Calculated properties

LiSbO3 (lithium antimonate) (R-3)
functional: PBEsol
volume: 11 Å³/atom
expt.: LiSbO3 (Pnna): volume 10.78 Å³/atom (diffraction)

Ge3 N8 Sn3 (R3)
functional: r2SCAN
volume: 13 Å³/atom

Al3 Cu3 Ni2 (C2/m), ε_biax = +3% in the (010) plane
functional: LDA
volume: 12 Å³/atom

Mo1 W2 (Cmme), ε_biax = +1.2% in the (001) plane
functional: EAM (force field)
volume: 16 Å³/atom

NiCu2 (Fm-3m)
functional: r2SCAN
volume: 13 Å³/atom

Sb1 Sc1 Se1 Te2 (C2/m)
functional: PBE+D3(BJ)
volume: 28 Å³/atom

LiInTe2 (lithium indium telluride) (P3m1)
functional: PBE+D3(BJ)
volume: 32 Å³/atom

HfO2 (hafnium oxide) (P4_2/nmc), P = 8 GPa
functional: PBEsol
volume: 11 Å³/atom
expt.: HfO2 (P21/c) at ambient pressure: volume 11.53 Å³/atom (diffraction)

Hf1 S7 Se1 Sn3 (Pm)
functional: r2SCAN+rVV10
volume: 23 Å³/atom

Co3 Ni1 Si8 (R-3m), ε_biax = -1% in the (10-10) plane
functional: PET-OMat-S (machine-learned potential)
volume: 13 Å³/atom

anatase titanium dioxide, ε_biax = +1.5% in the (100) plane
functional: PET-OMAD-S (machine-learned potential)
volume: 11 Å³/atom
expt.: unstrained TiO2 (I41/amd): volume 11.17 Å³/atom (diffraction)

Si2 Ta1 Ti1 (R-3m), ε_biax = -3% in the (0001) plane
functional: PBEsol
volume: 16 Å³/atom

Bi2 Ge2 S1 Te4 (Cm)
functional: r2SCAN
volume: 33 Å³/atom

Cr2VWMn4 (R-3m)
functional: PET-OMat-S (machine-learned potential)
volume: 12 Å³/atom

Al2 Ga4 P5 Sb1 (Cm), ε_biax = +1.6% in the (010) plane
functional: PBEsol
volume: 22 Å³/atom

S (sulfur) (P3_121)
functional: PET-MAD-S 1.6 (machine-learned potential)
remark: doubtful: it relaxed to a cell whose proportions differ from the given one's by over 8%
volume: 28 Å³/atom
expt.: S (Fddd): volume 25.78 Å³/atom (diffraction)

Nb1 O6 Sr2 Zr1 (P4/mmm)
functional: PBE
volume: 14 Å³/atom

wurtzite indium nitride
functional: MS2
volume: 16 Å³/atom
expt.: volume 15.39 Å³/atom (diffraction)

Fe2 Ni1 (C2/m), ε_biax = -0.5% in the (001) plane
functional: PBEsol
volume: 11 Å³/atom

Fe6 Pd1 Pt1 (P4/mmm)
functional: EAM (force field)
volume: 12 Å³/atom

GaAl3PSbAs2 (Amm2)
functional: PBE
volume: 24 Å³/atom

In1 La1 Sb1 (I4_1md), P = 2 GPa
functional: PBE
volume: 30 Å³/atom

Ge1 O8 Ti3 (Cmmm)
functional: PBE
volume: 10 Å³/atom

Co1 Ni1 Si1 Sn1 (P4mm)
functional: LDA
volume: 13 Å³/atom